First-principles data

Formula, Symmetry, System, Method, Remark, Result, observed
tetragonal La2Ni2In, "P4/mbm, #127", +3.6% isotropic strain within the (100) plane, MACE-MPA-0 (machine-learned potential), -, "energy relative to the unstrained structure 11.19 meV/atom; average in-plane normal stress (+ tensile, − compressive) 2.485 GPa", -
Cs2Ag2HfS4, C222, -, PET-MAD-S 1.6 (machine-learned potential), -, bulk elastic modulus 25 GPa, -
tetragonal Ba6CaAu, "I4/mmm, #139", -, PET-MAD-S 1.6 (machine-learned potential), -, mean atomic volume 50 Å^3/atom, -
tetragonal RuIn2, "P4/mmm, #123", -, HSE06, -, mean atomic volume 21 Å^3/atom, -
monoclinic C10H8BrP3O2, "P21/m, #11", -, r2SCAN+D3(BJ), -, mean atomic volume 14 Å^3/atom, -
tetragonal CdPbSeTe, "P4/nmm, #129", -, LDA, -, computed bandgap energy 0.0 eV, -
orthorhombic Mg4La2PtCd, "Amm2, #38", -, r2SCAN+SOC, -, enthalpy of formation -0.5 eV/atom, -
tetragonal Sr3RuFe2O9, "P4/mmm, #123", -, PBEsol, -, mean atomic volume 11 Å^3/atom, -
tetragonal TiVSi, "P4/nmm, #129", -, HSE06, -, computed bandgap energy 0.0 eV, -
trigonal In3Al3As5Sb, "P3m1, #156", -, PBEsol, -, 589 nm reflectivity 41.27 %; n(589 nm) 4.316; extinction coefficient at 589 nm 1.067; n(193 nm) 0.966; extinction coefficient at 193 nm 2.362, -
IrRh7, Fm-3m, -, GFN1-xTB (tight binding), -, longitudinal wave velocity of the polycrystalline aggregate 4.886 km s⁻¹; transverse wave speed cT in a polycrystalline solid 2.611 km s⁻¹; Debye temperature derived from elastic moduli 357.6 K, -
NbRu5Al4, P4/mmm, -, HSE06, -, density of states within about 0.2 eV of the Fermi energy 0.404 states/eV per atom, -
monoclinic ZrScFe7, "Cm, #8", -, r2SCAN, -, enthalpy of formation -0.1 eV/atom, -
rhombohedral PrMgPO, "R-3m, #166", -, r2SCAN, -, computed bandgap energy 0.2 eV, -
TaMoSi2C4, P3m1, at 4 GPa, r2SCAN, -, change in cell volume -1.740 %, -
monoclinic Ba2SOCl2, "C2, #5", keeping the Ca2SOCl2 lattice, r2SCAN+D3(BJ), doubtful, hole effective mass (harmonic mean over directions) 1.674 m_0, -
hexagonal Zr5BSn3, "P63/mcm, #193", -1% uniaxial strain parallel to [1-100], r2SCAN, -, average strain perpendicular to the loading direction 0.232 %, -
rhombohedral TiSnPtS6, "R3, #146", +1% isotropic strain within the (0001) plane, HSE06+D3, -, conduction-band effective mass 1.16 m_0, -
cubic Ti3GaC, "Pm-3m, #221", +3% isotropic strain within the (001) plane, r2SCAN+SOC, -, mean atomic volume 15 Å^3/atom, -
orthorhombic Fe4Pt3Pd, "Pmmm, #47", -, r2SCAN, -, total magnetic moment per atom 1.8 μ_B/atom, -
tetragonal WPd4, "I4/m, #87", -, r2SCAN+rVV10, -, mean atomic volume 15 Å^3/atom, -
tetragonal Sc5MnPd4, "P4/mmm, #123", ↑↓↑↓ spin stacking of (100) planes, r2SCAN, -, computed bandgap energy 0.0 eV, -
Pt3S3TeSe2, Cm, +1.6% biaxial strain in the (001) plane, WC, -, density of states within about 0.2 eV of the Fermi energy 0.151 states/eV per atom, -
tetragonal KAuSe, "P4/nmm, #129", -, HSE06, doubtful: it includes the strain energy of another functional's geometry, enthalpy of formation -0.6 eV/atom, -
LaCu2BiO2Te2, Cmm2, P4mm order, PBEsol, doubtful: it relaxed to a cell whose proportions differ from the given one's by over 8%, computed bandgap energy 0.1 eV, -
orthorhombic VSe (vanadium monoselenide), "Cmcm, #63", -, PBEsol, -, mean atomic volume 17 Å^3/atom, VSe (P63/mmc): volume = 16.59 Å³/atom (diffraction)
orthorhombic Ta4Ga3Al, "Pmm2, #25", -, PBEsol, -, mean atomic volume 16 Å^3/atom, -
tetragonal VFeGa, "I4mm, #107", -, HSEsol, without LO-TO splitting, highest optical phonon frequency at Γ 411 cm^-1, -
RbKAgAs, P21/m, -, r2SCAN, -, mean atomic volume 31 Å^3/atom, -
orthorhombic WMn2GaB4, "Pmmm, #47", -, PET-OMat-S (machine-learned potential), -, mean atomic volume 9 Å^3/atom, -
monoclinic Si8Ge3C3Sn2, "Pm, #6", under an applied pressure of 1.5 GPa, LDA, -, density of states within about 0.4 eV of the Fermi energy 0.122 states/eV per atom, -
orthorhombic Ca3GeO, "Imma, #74", +2.25% uniaxial strain parallel to [010], r2SCAN50, -, computed minimum direct energy gap 2.314 eV, "Ca3GeO (Imma): optical gap = 0.8 eV (from a Tauc plot for a direct gap, at room temperature, by diffuse reflectance, on a pressed powder)"